Calculated properties

compound & symmetry & case & theory & remark & result & expt. \\
\hline
In3GaAl2Sb6 & Cm, monoclinic & +2.4% axial strain in the [100] direction & GGA-PBEsol & - & elastic strain energy 3.993 meV per atom; longitudinal stress in uniaxial tension (+) or compression (−) 1.684 GPa & - \\
gamma-Ca2SiO4 & Pnma, orthorhombic & -3% biaxial strain parallel to (001) & CHGNet 0.3.0 (machine-learned potential) & - & atomic volume 14 Å^3/atom & unstrained Ca2SiO4 (Pnma): volume = 13.72 Å³/atom (diffraction) \\
GeSiO4 & Cmmm, orthorhombic & +2% axial strain in the [100] direction & GGA-PBE & - & maximum first-shell O–neighbour separation r_max 1.967 Å; mean ε_trans -0.207 % & - \\
Ti4InAlO2 & P-6m2, hexagonal & - & PBEsol+U & - & electronic density of states near the Fermi level (within about 0.2 eV) 0.655 states/eV per atom & - \\
PtAu & R-3m & - & PET-MAD-S 1.6 (machine-learned potential) & - & formation enthalpy 0.0 eV per atom & - \\
LaLuO3 & P3m1, trigonal & -1.2% biaxial strain parallel to (0001) & PBE+D3(BJ) & - & elastic strain energy 3.591 meV per atom; average in-plane stress (tensile positive) -3.347 GPa & - \\
WO2 & - & 2D sheet & HSE & - & electron affinity χ 4.8 eV & - \\
CdHgSSe & R3m, rhombohedral & +0.8% axial strain in the [0001] direction & Stillinger-Weber (force field) & - & elastic strain energy 0.429 meV per atom; longitudinal stress in uniaxial tension (+) or compression (−) 0.654 GPa & - \\
Sc2GaN3 & P63/mmc, hexagonal & - & r²SCAN & - & atomic volume 13 Å^3/atom & - \\
Sn2PtSe6 & P-3m1, trigonal & +2.4% axial strain in the [11-20] direction & PBE+D3(BJ) & - & mean ε_trans -1.049 % & - \\
GeC3O8 & C2, monoclinic & - & GGA-PBEsol & - & atomic volume 9 Å^3/atom & - \\
anti-CdCl2-type Cs2O & - & biaxially strained by -2.25% in the (0001) plane, cell otherwise fixed & GGA-PBEsol & - & avg. NN distance rNN 2.795 Å; shortest Cs–neighbor distance in the first coordination shell 2.795 Å; maximum first-shell Cs–neighbour separation r_max 2.795 Å & - \\
CdPb5O6 & - & 2D sheet, uniaxial strain of +0.5% in the sheet plane, transverse to the shortest primitive vector & GGA-PBEsol & - & resulting in-plane strain in the transverse direction -0.382 % & - \\
Zr3O & R-3c, rhombohedral & - & GGA-PBE & - & density of states at the Fermi level 0.392 states/eV per atom & - \\
ZrS2 & P-3m1, trigonal & biaxially strained by -1.5% in the (0001) plane, cell otherwise fixed & GW (G₀W₀@PBEsol) & - & computed band gap 1.3 eV & unstrained ZrS2 (1T, P-3m1): band gap = 1.68 eV \\
In5Cl9 & R-3c, rhombohedral & - & LAK & doubtful & hole effective mass (harmonic mean over directions) 2.885 mₑ & - \\